DFT results

## CdSiN2 (I-42d), -1.2% biaxial strain in the (001) plane
GGA-PBEsol results
static relative permittivity: 10.8

## Sr2V2O7 (distrontium divanadate) (C2/m, monoclinic)
rev-vdW-DF2 results
remark: doubtful
CBM effective mass: 2.25 mₑ

## BiSBr (bismuth thiobromide) (P2_1/m, monoclinic)
MACE-MPA-0+D3(BJ) (machine-learned potential) results
remark: without LO-TO splitting
top zone-centre optical mode: 270 cm-1
expt.: BiSBr (Pnma): highest zone-centre phonon 287 cm⁻¹ (at room temperature, by Raman spectroscopy, on crystals)

## SrCoZn6 (P4/mmm, tetragonal)
PET-OMat-S (machine-learned potential) results
elastic stiffness c44: 8.45 GPa
Poisson's ratio (Voigt–Reuss–Hill average): 0.395
polycrystalline longitudinal elastic wave velocity vl: 3.551 km/s
S-wave velocity of the polycrystalline material: 1.479 km/s
elastic Debye temperature θD: 188.0 K

## ordered CsAgSe0.5Te0.5 (P4mm, tetragonal)
r²SCAN results
hole effective mass mh* harmonically averaged over directions: 0.643 mₑ

## MgLaY (Cmcm, orthorhombic)
GGA-PBEsol results
polycrystalline longitudinal elastic wave velocity vl: 3.688 km/s
S-wave velocity of the polycrystalline material: 2.091 km/s
elastic Debye temperature θD: 223.6 K

## AgInSe2 (Pmn21)
GGA-PBEsol results
bulk modulus B: 51 GPa
expt.: AgInSe2 (chalcopyrite, I-42d): bulk modulus 42 GPa

## V6Ge2P (P-62m, hexagonal)
PET-OMat-S (machine-learned potential) results
mean atomic volume: 13.6 Å^3/atom

## ScNb4Cu (P4/mmm), on the lattice of ScZr4Cu
r²SCAN results
ρλ product along [001]: 17.45 10⁻¹⁶ Ω m²

## W2Ru3Ag3 (Amm2)
PET-OMAD-S (machine-learned potential) results
lowest zone-center optical phonon frequency (negative if imaginary): 81.10 cm-1

## NiMoF6 (R-3, rhombohedral)
r²SCAN results
remark: without LO-TO splitting
top zone-centre optical mode: 616 cm-1

## YCuTe2O8 (P-1, triclinic)
r²SCAN results
E_form: -1.52 eV atom⁻¹